Calculated properties

Crystal, Space group, System, Functional, Result, measured
HoInSn, Cmcm, -, r²SCAN+rVV10, volume 25.1 A^3/atom, -
Y4C5, Pbam, (201) surface, r2SCAN, surface energy γ 1.04 J m⁻², -
α-divanadium carbide, -, dilute Bi impurity, r2SCAN, Bi solution enthalpy 5.70 eV; enthalpy of dissolution per Bi atom at saturation 5.70 eV; Bi-induced volume change per dopant atom 10.3 Å3, -
Sb8O(NO3)(PO4)7, Cm, -, the Bethe-Salpeter equation (on r²SCAN's bands), BSE binding energy of the lowest singlet exciton 1.609 eV; singlet–triplet energy gap ΔEST 398.9 meV, -
Sr3MgSi2O8, C2/c, interstitial Au, "the study of a defect (r²SCAN, against HSE06's band edges)", "defect formation energy (DFE) with EF at the center of the band gap, under defect-favoring growth conditions 4.38 eV; Au_i formation energy (EF at midgap, elemental Au reference) 4.38 eV", -
La3BiO6, C2/c, -, HSE06, formation enthalpy -2.93 eV/atom, -
Cr3Ni12Zn, P4/mmm, -, "r²SCAN, from the Fermi surface", mean plasma energy ħω_p 3.40 eV, -
HfIr, P21/m, -, r2SCAN, shear elastic modulus 62 GPa; Young's modulus of elasticity 169 GPa, -
K2In7Bi, P4mm, -, r²SCAN+rVV10, volume 31.1 A^3/atom, -
YRu2, P6_3/mmc, -, PBEsol, ρ_calc 9.36 g cm⁻³; decomposition energy ΔEd (compound minus competing phases) -110 meV atom⁻¹; N(EF) 1.09 per eV per atom, -
TiRu4Al3, I4/mmm, -, r2SCAN, incompressibility 224 GPa, -
Pr2Cu5Al5, Pmmm, -, r2SCAN, incompressibility 100 GPa, -
Ti6ZnGa, P-6m2, -, r2SCAN, incompressibility 111 GPa, -
MgZn4O5, P3m1, -, HSE06+D3, "calculated smallest direct band-gap energy Eg,dir 2.76 eV; ρ_calc 5.22 g cm⁻³; decomposition energy ΔEd (compound minus competing phases) 33 meV atom⁻¹", "Zn0.8Mg0.2O (alloy, Fm-3m): smallest direct gap = 4.73 eV (film, abstract says band gap)"
AcPt2Al, Pnma, -, r2SCAN, volume 21.9 A^3/atom, -
Tl2ZrTe3, C2/m, elements: metals, r²SCAN+rVV10, minimum anti-site pair energy 0.98 eV, -